First-principles data

Compound  Space group  Theory  Calculated band gap Eg [eV]  observed
Li2PdAg3  P-3m1  r²SCAN  0.00  -
α-Na3PS4  -  HSE06  3.37  band gap 4.05 eV (powder, UV-vis diffuse reflectance)
antiperovskite Fe3RhN  -  r²SCAN  0.00  -
Li2HgSCl2  Cmc21, orthorhombic  G0W0 with spin-orbit coupling  5.75  -